Computed values

1. ordered SrHf$_{0.5}$Zr$_{0.5}$SO$_2$ (space group I4/m, No. 87): AM05 theoretical E$_g$^dir 2.377 eV
2. CSnO4 (space group R-3m), at 8 GPa: DFT-LDA atomic volume 15.2 Å^3/atom
3. hcp Rb (space group P63/mmc): DFT-LDA (remark: doubtful: it includes the strain energy of another functional's geometry) E − E(I41/amd) -54.58 meV/atom
4. AgCuAl$_2$ (space group R3m, No. 160): PET-OMat-S (machine-learned potential) elastic stiffness constant C$_{44}$ 49.11 GPa, Hill-averaged Poisson ratio 0.308, longitudinal acoustic velocity (polycrystalline average) 5.165 km/s, speed of sound (shear waves, polycrystal) 2.720 km/s, elastic-constant Debye temperature T$_D$ 363.1 K
5. InAlB2N4 (space group P3m1): DFT (PBEsol) conduction-band effective mass 0.48 m_e
6. α-Zn3P2 (space group P42/nmc), +1.6% biaxial strain in the (001) plane: DFT (PBE) relative change in the (001) interplanar spacing -1.627 %
7. ordered PbS$_{0.5}$Se$_{0.5}$ (space group Amm2, No. 38): PET-OMat-S (machine-learned potential) (remark: doubtful: it includes the strain energy of another functional's geometry) E$_f$ -0.50 eV atom⁻¹
8. Sn$_3$S$_2$Se$_4$ (space group R3, No. 146): PET-MAD-S 1.6+D3(BJ) (machine-learned potential) E$_f$ -0.48 eV atom⁻¹
9. B3 zinc oxide, (111) biaxial strain, ε = +2%: RPBE atomic volume 13.2 Å^3/atom; vs experiment: unstrained ZnO (P63mc): volume 11.90 Å³/atom (293 K, diffraction)
10. Sn3GeO8 (space group C2/m), +3% biaxial strain in the (001) plane: DFT (PBE) directional harmonic mean hole mass ⟨1/m$_h$*⟩⁻¹ 2.394 m_e
11. Ba2ZrTe4 (space group I4/mmm), -1.6% biaxial strain in the (001) plane: PET-OMat-S (machine-learned potential) E(ε) − E(0) 4.232 meV/atom, mean biaxial stress (tension positive) -1.113 GPa
12. ordered Sn$_{0.875}$Si$_{0.125}$ (space group P$\bar{4}$3m, No. 215): PET-OMAD-S (machine-learned potential) Hill-averaged shear modulus G$_H$ 17.56 GPa, E$_{Hill}$ 46.42 GPa, elastic stiffness constant C$_{11}$ 60.18 GPa, elastic stiffness constant C$_{12}$ 35.20 GPa, elastic stiffness constant C$_{44}$ 22.06 GPa